Calculated properties

CaMgAgAuGa (C222_1, No. 20) by r2SCAN => theoretical bandgap 0.00 eV
MnFeGa2 (P4/mmm) by HSE06 => theoretical bandgap 0.00 eV
tantalum digermanide (Fddd, No. 70) by HSEsol => theoretical bandgap 0.00 eV [measured: TaGe2 (phase not stated): band gap 0 eV (metallic, no gap)]
α-lead(II) oxide (P4/nmm, No. 129), -1.5% axial strain in the [001] direction by DD-PBE0 => theoretical bandgap 1.94 eV [measured: unstrained PbO (tetragonal alpha-PbO, P4/nmm): band gap 1.9 eV (optical measurement)]
BaFeSO6 (P312) by PBEsol => theoretical bandgap 0.22 eV
Rb5NaO2Te (P4/mmm) by PBEsol => theoretical bandgap 0.61 eV
Tl3TeBr (C2/m, No. 12), (100) plane strained biaxially by +1.5% by GLLB-SC => theoretical bandgap 1.38 eV
CdAl3N (Pm-3m, No. 221) by HSE06 => theoretical bandgap 0.00 eV